| crystal | symmetry | case | theory | computed energy gap [eV] | expt. |
|---|---|---|---|---|---|
| M'-YTaO4 | P2/c | on the r2SCAN structure | GLLB-SC | 6.75 | optical gap 5.1 eV (at an unstated temperature, from absorption and luminescence, on a powder) |